Calculated properties

1. CrLu2O6 (space group I-42m): DFT-PBEsol lowest optical phonon frequency at Γ (imaginary shown as negative) 73.68 1/cm, mean high-frequency relative permittivity 4.687, zero-frequency electronic refractive index (directional average) 2.165, Δn (n_e − n_o) -0.028
2. BaNiO3 (space group Pm-3m): LAK (remark: doubtful) degree of spin polarisation around E_F -45.67 %
3. TlTi2 (space group I4/mmm): MACE-MPA-0 (machine-learned potential) formation enthalpy 0.02 eV per atom
4. YAgGa2Al (space group I-4m2): PET-OMat-S (machine-learned potential) atomic volume 19.3 Å³/atom
5. Sc2SrSe4 (space group Fd-3m): DFT-PBEsol ε_s 17.6
6. WMoRuPt (space group Pmmm): DFT-PBEsol calculated energy band gap 0.00 eV
7. PbKSb (space group P4/nmm): DFT (LDA) N(E) within ~0.2 eV of E_F 0.368 states/eV per atom
8. Ba2CrSbO6 (space group Fm-3m), +0.75% biaxial strain in the (111) plane: DFT-r2SCAN lowest optical phonon frequency at Γ (imaginary shown as negative) 128.9 1/cm
9. SrMnCuP2 (space group I-4m2): DFT-r2SCAN (remark: not the ground state) net magnetization 0.80 μB per atom
10. Ni4Pt (space group I4/m), [110] axis strained by -4.5%, remaining dimensions unchanged: DFT-r2SCAN net magnetization 0.67 μB per atom
11. HfNi2Si2 (space group I4/mmm), at 15 GPa: PET-MAD-S 1.6 (machine-learned potential) atomic volume 12.4 Å³/atom
12. GaZn2PtBa (space group I4mm): MS0 atomic volume 21.3 Å³/atom
13. InLaF6 (space group R-3): DFT-r2SCAN atomic volume 21.4 Å³/atom
14. Zn6MgTe7 (space group R3m): PET-OMat-S (machine-learned potential) (remark: without LO-TO splitting) highest Γ-point phonon frequency 276 1/cm
15. BiCd2Ag3O6 (space group C2/m), (010) biaxial strain, ε = -1%: DFT-r2SCAN lowest optical phonon frequency at Γ (imaginary shown as negative) 36.13 1/cm
16. SnCa2F8 (space group C2/m), shear strain of +1.5% between the [010] and [001] directions: DFT (LDA) calculated lowest direct band-gap energy E_dir 4.662 eV
17. GaNiCuBa (space group R3m), in the BaIrNiGa lattice: DFT-HSE06 calculated energy band gap 0.00 eV
18. ZnPdSrBa (space group R3m), in the BaSrPdAl lattice: optB86b-vdW calculated energy band gap 0.00 eV
19. θ-aluminum(III) oxide (space group C2/m), -1.5% [010] uniaxial strain: DFT-r2SCAN strain energy E_s 2.530 meV/atom, σ_uniaxial (tensile > 0) -5.842 GPa
20. Sn4Ni (space group Fmmm): LDA+SOC N(E) within ~0.4 eV of E_F 0.462 states/eV per atom
21. InPOTeSe2 (space group P1): DFT (LDA) hole effective mass (harmonic mean over directions) 1.025 m_0
22. Ir2W (space group Cmcm): WC N(E) within ~0.2 eV of E_F 0.572 states/eV per atom
23. AgCN (space group P6mm): MS-PBEl (remark: doubtful: it includes the strain energy of another functional's geometry) formation enthalpy 0.53 eV per atom [experiment: AgCN (R3m): formation enthalpy 146 kJ/mol, or 0.5044 eV/atom (298 K, tabulated standard enthalpy)]
24. Sn3S2I2 (space group C2/m): RPA@r2SCAN formation enthalpy -0.56 eV per atom
25. dimagnesium silicate (Mg2SiO4) (space group I-42d), under 6 GPa: DFT-r2SCAN atomic volume 10.3 Å³/atom [experiment: Mg2SiO4 (Pnma) at ambient pressure: volume 10.34 Å³/atom (diffraction)]
26. zinc hexafluorostannate (ZnSnF6) (space group Fm-3m): PBEsol+D3(BJ)-ATM G_VRH 33.11 GPa, Young's modulus E in the Hill approximation 88.42 GPa, C11 191.0 GPa, C12 38.79 GPa, C44 17.49 GPa
27. SnSc4O2Se (space group P-6m2): DFT-PBEsol formation enthalpy -2.05 eV per atom
28. gahnite (zinc aluminate), (001) biaxial strain, ε = -1%: rigid-ion Morse (force field) atomic volume 9.3 Å³/atom [experiment: unstrained ZnAl2O4 (Fd-3m): volume 9.46 Å³/atom (diffraction)]
29. ordered Ba1.5Sr0.5Ag2Se3 (space group Cm), (100) biaxial strain, ε = -0.5%: DFT-HSE06 calculated energy band gap 1.99 eV
30. ZnAgRbSe2 (space group Cmme): DFT-r2SCAN atomic volume 28.0 Å³/atom
31. VZrHf2N4 (space group Pmmm): MACE-MPA-0 (machine-learned potential) bulk modulus K 250 GPa
32. AgCu3Mg2Ca6 (space group I4mm): PET-OMat-S (machine-learned potential) G_VRH 14.91 GPa, Young's modulus E in the Hill approximation 38.47 GPa, largest normal-mode wavenumber at the simulation cell's Brillouin-zone center 198.2 1/cm, Ca3MgAg2–Ca3MgCu2 mixing energy (P4/mmm endmembers as reference) 3.896 meV/atom, Hill-averaged Poisson ratio 0.290, longitudinal wave speed c_L in a polycrystal 4.006 km s⁻¹